Simulation summary

orthorhombic ZnGaON in Pmc21 by r2SCAN -> rms displacement along one axis at 0 K (Zn) 0.041 Å, rms displacement along one axis at 0 K (Ga) 0.037 Å, rms displacement along one axis at 0 K (O) 0.052 Å, rms displacement along one axis at 0 K (N) 0.050 Å
cubic ordered Ge0.125Si0.875 in P-43m, T = 600 K by r2SCAN -> lattice thermal conductivity 30 W/(m K), isotopically pure lattice thermal conductivity 32 W/(m K), lattice thermal conductivity in 100 nm grains 14 W/(m K), lattice thermal diffusivity 16 mm²/s, isochoric heat capacity 1.91 MJ/(m³ K), heat capacity weighted anharmonic linewidth percent of frequency 0.71
monoclinic Ba3Zn2As4 in C2/m, p-type carriers by HSE06 + SOC -> Seebeck coefficient at 300 K (doping 1e+18 per cm³) -2 μV/K, Seebeck coefficient at 300 K (doping 1e+19 per cm³) 11 μV/K, Seebeck coefficient at 300 K (doping 1e+20 per cm³) 72 μV/K, Seebeck coefficient at 300 K (doping 1e+21 per cm³) 6 μV/K
VO2(M1) in P21/c by r2SCAN+U -> highest mode slope 4.0 cm-1/GPa, highest mode Gruneisen parameter 1.02, bulk modulus 208 GPa [experiment: bulk modulus = 194 GPa (monoclinic M1, single crystal, 300 K, single-crystal XRD equation of state)]
orthorhombic BaYCuSeS2 in Cmcm by r2SCAN -> highest polar longitudinal frequency 291 cm-1
orthorhombic Zn(OH)2 in P212121 by r2SCAN -> formation energy -1.28 eV per atom [experiment: formation enthalpy = -1.3334 eV/atom (ε, 298.15 K)]
orthorhombic CaMgO2 in Pnma, p-type carriers by r2SCAN + SOC -> Seebeck coefficient at 600 K (doping 1e+18 per cm³) 761 μV/K, Seebeck coefficient at 600 K (doping 1e+19 per cm³) 563 μV/K, Seebeck coefficient at 600 K (doping 1e+20 per cm³) 366 μV/K, Seebeck coefficient at 600 K (doping 1e+21 per cm³) 176 μV/K
orthorhombic BiAlSe3 in Ama2 by r2SCAN and r2SCAN+rVV10 (remark: signs depend on the cell's orientation) -> ions' part of the Pockels coefficient (r42) -1.30 pm/V, ions' part of the Pockels coefficient (r51) 2.96 pm/V, ions' part of the Pockels coefficient (r23) -0.47 pm/V, ions' part of the Pockels coefficient (r33) -2.29 pm/V, ions' part of the Pockels coefficient (r13) 1.03 pm/V